Simulation summary

Crystal; Space group; System; Theory; Volume [Å³/atom]; measured
MnP-type WP; Pnma; +0.5% uniaxial strain along [100]; DFT (PBE); 15; unstrained WP (Pnma): volume 14.39 Å³/atom (diffraction)
Zn3HgSe4; R3m; -; PET-OMAD-S (machine-learned potential); 24; -
PbSnO3; Amm2; [001] axis strained uniaxially by -3%; DFT (PBE); 14; unstrained PbSnO3 (Fd-3m): volume 15.39 Å³/atom (diffraction)
MnFeCo; P3m1; -; MACE-MPA-0 (machine-learned potential); 11; -
In2Al5P7; I-4m2; -; DFT (PBEsol); 22; -
InAlSe3; P63/mmc; at 6 GPa; DFT (LDA); 22; -
Zn2Al5; C2/m; +1.5% isotropic strain within the (001) plane; DFT (PBE); 17; -
AlGaCO; R3m; P = 20 GPa; PET-MAD-S 1.6 (machine-learned potential); 11; -